Al$_{3}$In$_{3}$Se$_{4}$S$_{2}$, free-standing 2D crystal by PET-OMAD-S (machine-learned potential) → alloy formation energy referenced to the corresponding In$_{3}$Se$_{2}$S and Al$_{3}$Se$_{2}$S sheets -9.349 meV/atom
Rh$_{3}$Te$_{2}$ (Cmcm, #63) by GGA-PBEsol → volume 17.6 A^3/atom; vs expt.: volume = 17.70 Å³/atom (diffraction)
SnS$_{2}$ (tin disulfide), neutral $\mathrm{Va_{Sn}}$ defect in a sheet, 36-atom cell by HSE06@PBE → calculated maximum gap around the Fermi energy 1.782 eV, calculated energy of the lowest unoccupied state relative to the highest occupied state 1.782 eV
ordered Hf$_{0.5}$Ti$_{0.5}$Si$_{2}$ (Amm2, #38), $\mathrm{Ga_{Si}}$ defect (site 3 of 4), 25% Ga by GGA-PBEsol → cell length a 3.626 Å, b lattice parameter 3.628 Å, unit-cell parameter c 13.91 Å, average of the 8 shortest interatomic distances from the doping site 2.670 Å, lattice volume change on a per-atom basis 2.234 %
NiSn (Pnma) by r2SCAN+rVV10 → electronic DOS in a window of about ±0.2 eV centered on the Fermi energy 0.282 states/eV per atom
GeSi$_{4}$C (Imm2, #44), neutral $\mathrm{Va_{Si}}$ defect (site 4 of 4), 30-atom cell by DFT-LDA (remark: doubtful: the result may have an error that comes from the set-up or the analysis) → average outward movement of the atoms coordinating the defect site 0.437 Å
Sn3C2Ge (P3m1), (11-20) surface, 3.8 Å film by GGA-PBE → conduction band minimum below the vacuum level 4.24 eV
ordered PtGe$_{0.25}$Si$_{0.75}$ (Pm, #6), $\mathrm{Ag_{Pt}}$ defect (site 3 of 4), 1 in 16 by rev-vdW-DF2 → electronic DOS in a window of about ±0.4 eV centered on the Fermi energy 0.272 states/eV per atom
WMo$_{6}$ (C2/m, #12) by EAM (force field) → volume 15.7 A^3/atom
ordered W$_{0.5}$Mo$_{0.5}$Si$_{2}$ (110) surface (Cmme, #67), 3.9 Å film by rSCAN → electronic DOS in a window of about ±0.2 eV centered on the Fermi energy 0.554 states/eV per atom
BiSb3O4Br4, Sn substituting for Sb (site 2 of 2) in a sheet, 1 in 6 by HSE03 (remark: doubtful) → conduction band minimum below the vacuum level 5.61 eV
Mg$_{6}$Zn$_{2}$Te$_{7}$I (Cm, #8), close pair by HSE06 hybrid DFT → calculated energy of the lowest unoccupied state relative to the highest occupied state 1.367 eV
TiTaAlC (10-10) surface (P-3m1, #164), 5.3 Å film by PET-OMat-S (machine-learned potential) → surface formation energy 2.50 J/m^2
Bi$_{2}$Pd (I4/mmm, #139), free-standing 2D crystal, 2 layers by DFT-LDA → electronic DOS in a window of about ±0.2 eV centered on the Fermi energy 0.477 states/eV per atom
WTiN$_{2}$ (10-10) surface (P-3m1, #164), 7.4 Å film by GGA-PBEsol → E$_{vac}$ − E$_{F}$ 4.38 eV
Cu3Au-type NaPb$_{3}$ (111) surface, 16.8 Å film by revPBE+D3(BJ) (remark: doubtful) → electronic DOS in a window of about ±0.2 eV centered on the Fermi energy 0.527 states/eV per atom
antifluorite sodium selenide by MACE-MPA-0+D3(BJ) (machine-learned potential) → volume 25.3 A^3/atom; vs expt.: volume = 26.31 Å³/atom (diffraction)
RbKAg8Te3Se3 (Pmm2) by GGA-PBEsol → electronic DOS in a window of about ±0.4 eV centered on the Fermi energy 0.344 states/eV per atom, formation energy referenced to the Pmm2 phases of K$_{2}$Ag$_{8}$Te$_{3}$Se$_{3}$ and Rb$_{2}$Ag$_{8}$Te$_{3}$Se$_{3}$ 1.309 meV/atom
Ta$_{3}$NbAs$_{3}$P (C2, #5), $\mathrm{Ti_{Nb}}$ defect, 1 in 4 by r2SCAN meta-GGA (remark: doubtful) → calculated energy of the lowest unoccupied state relative to the highest occupied state 0.000 eV
HfMoCN (P3m1, #156) by DFT-LDA → electronic DOS in a window of about ±0.2 eV centered on the Fermi energy 0.351 states/eV per atom, average Fermi velocity 3.616 10⁵ m/s
AuCu3-type ScIn3 (Pm-3m), (111) surface, 10.3 Å film by PW91 → electronic DOS in a window of about ±0.2 eV centered on the Fermi energy 0.540 states/eV per atom
antifluorite diiridium phosphide, neutral $\mathrm{Va_{Ir}}$ defect, 24-atom cell by GGA-PBE → electronic DOS in a window of about ±0.4 eV centered on the Fermi energy 0.425 states/eV per atom
ordered Ga$_{0.5}$Al$_{0.5}$N (Cm, #8), neutral $\mathrm{Va_{N}}$ defect (site 4 of 6), 36-atom cell, from the pure elements by PET-OMat-S (machine-learned potential) → defect formation enthalpy ΔH$_{f}$ 4.64 eV
ordered Ba$_{0.5}$Ca$_{0.5}$Si$_{2}$ (110) surface (C222$_{1}$, #20), 13.0 Å film by GGA-PBE → electronic DOS in a window of about ±0.2 eV centered on the Fermi energy 0.333 states/eV per atom